Computed values

Crystal; Space group; Case; Method; Remark; Result; observed
ZrMo3Fe3Si6; Cmm2; -; DFT (PBE); not the ground state; longest Fe–neighbour distance in the first coordination sphere 2.709 Å; -
Hf2AlTiC4; Pmmm, No. 47; -; PET-OMAD-S (machine-learned potential); -; volume 11.2 Å³ per atom; -
Cr2HfCN2; I4/mmm, No. 139; -; DFT (PBE); not the ground state; "electronic density of states near the Fermi level (within about 0.2 eV) 0.575 states/eV per atom; DOS spin polarization near EF 63.80 %; maximum atom-resolved spin moment 2.555 μ_B"; -
MnB2; P6/mmm; at 10 GPa; DFT (PBEsol); -; volume 7.2 Å³ per atom; MnB2 (P6/mmm) at ambient pressure: volume = 7.92 Å³/atom (diffraction)